Simulation summary

| Crystal | Space group | Case | Method | Remark | Formation energy from the elements [eV atom⁻¹] | observed |
|---|---|---|---|---|---|---|
| PbZnI4 | P3m1 | - | PET-OMat-S+D3(BJ) (machine-learned potential) | - | -0.8 | - |
| MnFe2Ni2 | P4/mmm | - | PET-OMat-S (machine-learned potential) | - | 0.0 | - |
| GaInAs2 | P3m1 | - | DFT (LDA) | - | -0.2 | - |
| In2NP | P3m1 | - | DFT-PBE | - | 0.1 | - |
| W3Zr2Si4 | C2/m | - | MACE-MPA-0 (machine-learned potential) | - | 0.0 | - |
| TiSn3O8 | Immm | - | SevenNet-l3i5+D3(BJ) (machine-learned potential) | - | -2.1 | - |
| Li7TaO6 | R3 | - | RPBE | doubtful: it includes the strain energy of another functional's geometry | -2.0 | - |
| MnFe2Pt4Ni5 | Pmmm | - | DFT (r2SCAN) | doubtful: it includes the strain energy of another functional's geometry | -0.3 | - |
| BeCu4O6 | R-3m | - | DFT-PBEsol | doubtful: it includes the strain energy of another functional's geometry | -0.8 | - |
| Ta2CoNiSi2 | R3m | - | PET-OMat-S (machine-learned potential) | - | -0.5 | - |
| SnZnO2 | Aem2 | - | rev-vdW-DF2 | - | -1.4 | - |
| K2CaSiO4 | I-42m | - | SevenNet-0 (machine-learned potential) | - | -2.3 | - |
| Pb2MgS2Se | P3m1 | - | LAK | doubtful: it includes the strain energy of another functional's geometry | -0.9 | - |
| PbGe15 | P3m1 | - | PBE+D3 | doubtful: it includes the strain energy of another functional's geometry | 0.1 | - |
| Fe3Pt2Ni5 | C2/m | - | DFT (LDA) | doubtful: it includes the strain energy of another functional's geometry | 0.0 | - |
| tetragonal SrZrO3 | I4/mcm | - | MACE-MPA-0 (machine-learned potential) | - | -3.4 | SrZrO3 (Pnma): formation enthalpy = -1767.3 kJ/mol (298 K) |
| RbTlSnF6 | P3m1 | - | DFT-PBEsol | - | -2.5 | - |
| Au2ZnGeS4 | I-42m | - | DFT-PBEsol | - | -0.2 | - |
| ordered Sn0.5Si0.5O2 | I-4 | - | DFT (r2SCAN) | - | -2.2 | - |
| Ti3W3SiGe2 | P-62m | - | DFT-PBE | - | -0.4 | - |
| In4TeSeS2 | P3m1 | P3m1 atomic arrangement with 0% mixed pairs | PBE+D3(BJ) | - | -0.5 | - |
| BaMoSb2 | I4/mmm | - | DFT-PBEsol | - | -0.4 | - |
| Nb2SiAs | P63/mmc | - | DFT (LDA) | doubtful: it includes the strain energy of another functional's geometry | -0.5 | - |
| A15 V3Au | Pm-3n | - | PET-OMat-S (machine-learned potential) | - | -0.1 | - |
| V3AlC2 | P63/mmc | - | PET-OMat-S (machine-learned potential) | - | -0.6 | - |
| zinc-blende ZnS | F-43m | - | r2SCAN+D3(BJ) | - | -1.0 | formation enthalpy = -202.9 kJ/mol, or -1.051 eV/atom (sphalerite, 298 K) |
| HfTi3Si2Ge2 | Pmmm | - | rSCAN | doubtful: it includes the strain energy of another functional's geometry | -0.5 | - |
| Ga4Te2SeS | P3m1 | - | PBE+D3(BJ) | - | -0.4 | - |
| Na3AuH4O4 | Cm | - | DFT-PBEsol | - | -1.0 | - |
| LiCl | I4/mmm | - | optB88-vdW | - | -2.0 | LiCl (Fm-3m): formation enthalpy = -409 kJ/mol (298 K, thermochemical tables) |
| Hf3Zr3Ge2O16 | C2 | - | MACE-MPA-0+D3(BJ) (machine-learned potential) | - | -3.2 | - |
| Hg2Be3S4Se | R3m | - | DFT (r2SCAN) | doubtful: it includes the strain energy of another functional's geometry | -0.6 | - |